DFT results

We ran CHGNet 0.3.0 (machine-learned potential) on SiGa (#119) and found that its atomic volume is 17 Å³/atom. We ran LDA on selenium (Se) (#221) ((001) plane strained biaxially by +2.4%) and found that its N(E) within ~0.2 eV of E$_F$ is 0.509 states/eV per atom. When κ-Co$_3$AlC (at the lattice parameters of Co$_3$ZnC) is calculated with SevenNet-0 (machine-learned potential), the v$_L$ (polycrystal) is 6.768 km/s, the polycrystalline shear wave velocity is 3.361 km/s and the Debye temperature from elastic constants is 513.6 K. When Ti$_2$Mo$_3$Ni (#8) (P = 6 GPa) is calculated with LDA, the N(E) within ~0.2 eV of E$_F$ is 1.111 states/eV per atom. When Nb6RhPt (P4/mmm) is calculated with PET-MAD-S 1.6 (machine-learned potential) (remark: without LO-TO splitting), the highest Γ-point phonon frequency is 235 cm⁻¹. We ran HSE06 on a two-dimensional (2D) nanosheet of SnSb$_2$Te$_4$ (biaxially strained in plane by +0.8%) (remark: doubtful: the step to a band edge, which was taken from another method's bands, may not hold here) and found that its computed electronic band gap is 0.9 eV. We ran GFN1-xTB (tight binding) on GeSi$_6$C$_7$ (#160) (P = 6 GPa) and found that its N(E) within ~0.4 eV of E$_F$ is 0.235 states/eV per atom. We ran r2SCAN on TaSbSe$_5$ (#107) and found that its N(E) within ~0.2 eV of E$_F$ is 0.445 states/eV per atom. We ran r2SCAN+D3(BJ) on LiSbO2 (P3m1) (remark: doubtful: it relaxed to a cell whose proportions differ from the given one's by over 8%) and found that its atomic volume is 16 Å³/atom. We ran PET-OMAD-S (machine-learned potential) on Pt$_2$TiSi (#26) and found that its incompressibility is 185 GPa. When Al$_2$PSb (#46) is calculated with PBE, the formation energy is -0.3 eV atom⁻¹. We ran PET-MAD-S 1.6 (machine-learned potential) on TaNb2N3 (R32) (-2% biaxial strain in the (0001) plane) (remark: without LO-TO splitting) and found that its highest Γ-point phonon frequency is 610 cm⁻¹. When GeSb2S4 (R3m) (-0.5% uniaxial strain along [0001]) is calculated with rVV10 (remark: doubtful: the gap is so narrow that the bands may be inverted), the m$_e$* is 1.23 mₑ. When TaCoGe2Si2 (R3m) is calculated with MACE-MPA-0 (machine-learned potential), the wavenumber of the lowest-lying optical phonon at the Brillouin zone centre (negative if imaginary) is 94.42 cm⁻¹. When Sr2ZrTiO6 (I4/m) (+1% uniaxial strain along [001]) is calculated with r2SCAN+D3(BJ)-ATM, the average ε$_∞$ is 4.848, the zero-frequency electronic refractive index (directional average) is 2.202 and the birefringence Δn (n$_e$ − n$_o$) is 0.007. When unstrained BeBr2 (Ibam) is measured, the volume is 26.77 Å³/atom (diffraction). We ran PBE+D3(BJ) on beryllium bromide (BeBr$_2$) (#72) (uniaxial [001] strain of -1.2%) and found that its atomic volume is 26 Å³/atom. When tungsten disulfide (WS$_2$) (#194) (uniaxial [1-100] strain of +1.5%) is calculated with PET-OMat-S+D3(BJ) (machine-learned potential), the strain energy per atom is 2.616 meV atom⁻¹ and the σ (uniaxial, tension positive) is 3.171 GPa. We ran PBE on WHfCSi (#160) (at the lattice parameters of WTiCSi) and found that its N(E) within ~0.2 eV of E$_F$ is 0.550 states/eV per atom and its Fermi-surface average of v$_F$ is 4.193 10⁵ m/s. When WSiGe (#153) (uniaxial [0001] strain of +0.75%) is calculated with r2SCAN, the wavenumber of the lowest-lying optical phonon at the Brillouin zone centre (negative if imaginary) is 128.3 cm⁻¹. We ran rev-vdW-DF2 on CoBN$_2$ (#164) (P = 8 GPa) and found that its cell length a is 2.569 angstrom, its c-axis lattice parameter is 12.05 angstrom, its crystallographic density D$_x$ is 4.714 g/cm³, its nearest-neighbor distance averaged over all atoms is 1.610 angstrom and its Co-site bond length averaged over the 3 nearest neighbours is 1.736 angstrom. Experimentally, CaSnO3 (Pnma) has a band gap of 4.4 eV (powder, diffuse reflectance). We ran HSE06@PBE on cubic perovskite CaSnO3 (Pm-3m) and found that its computed electronic band gap is 3.1 eV. As measured, HfSiO4 (I41/amd) has a formation enthalpy of -2050 kJ/mol (powder, 298 K, drop solution calorimetry). When hafnium silicate (HfSiO$_4$) (#164) is calculated with MACE-MPA-0+D3(BJ) (machine-learned potential), the formation energy is -3.0 eV atom⁻¹. We ran PBE on TiMoN$_2$ (#164) ((0001) plane strained biaxially by +1.5%) and found that its lattice strain perpendicular to the (0001) planes is -0.691 %. Experimentally, B (amorphous) has a smallest direct gap of 2.08 eV (298 K, onset of direct absorption, tentative assignment, 0.37 um film, optical absorption). We ran GW (G0W0@PBE) on alpha-B (R-3m) (-0.8% biaxial strain in the (10-10) plane) and found that its computed smallest direct gap is 2.241 eV. We ran PBEsol on KScTi$_2$O$_6$ (#25) (P = 10 GPa) and found that its maximum first-shell K–neighbour separation r$_{max}$ is 3.097 angstrom and its volume change is -7.327 %. We ran PBEsol on Sn2CO6 (C222) and found that its cell length a is 5.392 angstrom, its length of lattice vector b is 9.055 angstrom, its c-axis lattice parameter is 6.042 angstrom, its crystallographic density D$_x$ is 3.889 g/cm³ and its nearest-neighbor distance averaged over all atoms is 1.630 angstrom. When CdPbSeTe (#156) is calculated with PBEsol (remark: doubtful), the m$_e$* is 0.35 mₑ. We ran PBEsol on Sc$_2$InAlN$_4$ (#47) (P = 5 GPa) and found that its atomic volume is 11 Å³/atom. We ran PBEsol on Zn$_6$S$_2$SeTe$_3$ (#8) and found that its atomic volume is 25 Å³/atom. When TaTiCN (#123) is calculated with r2SCAN, the crystallographic density D$_x$ is 10.18 g/cm³, the nearest-neighbor distance averaged over all atoms is 2.179 angstrom, the cell length a is 3.082 angstrom, the c-axis lattice parameter is 4.376 angstrom and the Ti-site bond length averaged over the 6 nearest neighbours is 2.182 angstrom. When Ag$_2$InSn (#65) ((010) plane strained biaxially by +1%) is calculated with r2SCAN+rVV10, the computed electronic band gap is 0.0 eV. We ran PBEsol on ScAlN$_2$ (#166) (P = 12 GPa) and found that its m$_e$* is 0.33 mₑ.